Simulation summary

When cubic perovskite CaTiO3 is calculated with HSE03, the calculated smallest direct gap is 3.624 eV. As measured, CaTiO3 (orthorhombic perovskite, Pnma) has a smallest direct gap of 3.5 eV (Gamma-Gamma, approximate). When zinc-blende GaN [F-43m] (+2.4% uniaxial strain along [001], other dimensions held) is calculated with GFN1-xTB (tight binding), the energy relative to the unstrained cell is 3.365 meV/atom and the uniaxial stress, positive in tension is 3.424 GPa. We ran PET-OMAD-S (machine-learned potential) on ordered BaTi0.5Zr0.5O3 [P4/mmm] and found that its volume is 13.6 Å³/atom. When ordered Mg0.75Zn0.25O [Pmm2] ((010) in-plane biaxial strain of -0.75%) is calculated with mBJ, the calculated band gap is 3.86 eV. When ZrVMoSi6 [P2] (+0.8% biaxial strain in the (001) plane) is calculated with PBEsol, the lattice constant a is 4.737 Å, the lattice constant b is 6.550 Å, the lattice constant c is 4.714 Å, the density is 5.302 g/cm³, the mean distance to the nearest neighbour is 2.535 Å and the shortest distance from Mo to its first shell of neighbours is 2.545 Å. When epsilon-FeSi is calculated with PBEsol, the lowest optical phonon at the zone centre (negative if imaginary) is 210.6 cm⁻¹. We ran r2SCAN on Be1 C1 Ge1 Te1 [I2_12_12_1] (uniaxial strain ∥ [100]: -1.6%) and found that its energy relative to the unstrained cell is 1.426 meV/atom and its uniaxial stress, positive in tension is -1.590 GPa. When In2 N1 P1 [P3m1] (under +1.5% shear between [1-100] and [0001]) is calculated with PET-MAD-S 1.6 (machine-learned potential), the energy relative to the unstrained cell is 0.332 meV/atom and the shear stress is 0.366 GPa. We ran GFN1-xTB (tight binding) on 3R-WS2 [R3m] (external pressure of 1 GPa) and found that its volume is 16.7 Å³/atom. As measured, WS2 (R3m) at ambient pressure has a volume of 17.74 Å³/atom (diffraction). We ran MEAM (force field) on B2 FeCo and found that its volume is 11.7 Å³/atom. Experiment gives FeCo (Pm-3m) a volume of 11.66 Å³/atom (diffraction). We ran PBEsol on intermetallic MnFePtCo [P4mm] and found that its density is 11.95 g/cm³, its mean distance to the nearest neighbour is 2.496 Å, its lattice constant a is 2.832 Å, its lattice constant c is 6.324 Å and its mean distance from the Co site to its 12 nearest neighbours is 2.580 Å. When the lanthanum yttrium oxide LaYO3 [P3m1] is calculated with PBEsol (remark: doubtful: it includes the strain energy of another functional's geometry), the formation energy is -3.59 eV/atom. When a sheet of PbGeCTe (+2% biaxial strain in its plane) is calculated with rSCAN (remark: doubtful), the work function is 3.48 eV. We ran PBE on Bi2RuFeO6 [R3] (-2.4% biaxial strain in the (0001) plane) (remark: not the ground state; doubtful) and found that its magnetic moment is 0.40 μB/atom. When Ge6 N8 Sr1 [Imm2] is calculated with PBEsol, the volume is 13.6 Å³/atom. We ran LDA on a sheet of GeBi2STe3 (remark: doubtful) and found that its ionization potential is 5.48 eV. When the hafnium tantalum nitride HfTaN2 [P-6m2] (external pressure of 8 GPa) is calculated with PBEsol (remark: without LO-TO splitting), the highest zone-center phonon is 692 cm-1. We ran PBE+D3(BJ) on ordered Ba0.5Sr0.5FCl [Imma] (uniaxial strain ∥ [010]: +1%) and found that its volume is 21.9 Å³/atom. When Hg1 O4 S1 [F-43m] is calculated with PBEsol, the calculated smallest direct gap is 1.875 eV. When Ti7V [P-6m2] (+1% biaxial strain in the (0001) plane) is calculated with MEAM (force field), the energy relative to the unstrained cell is 2.106 meV/atom and the mean in-plane stress, positive in tension is 1.950 GPa. When Ga4N [P-43m] is calculated with rev-vdW-DF2, the formation energy is 0.18 eV/atom. When intermetallic MgAl [R-3m] is calculated with PBEsol, the volume is 19.1 Å³/atom. We ran PBEsol on the lutetium thallium selenide LuTlSe2 [R-3m] and found that its volume is 26.8 Å³/atom. When intermetallic NbVW2 [P2/m] is calculated with SevenNet-l3i5 (machine-learned potential), the volume is 15.9 Å³/atom.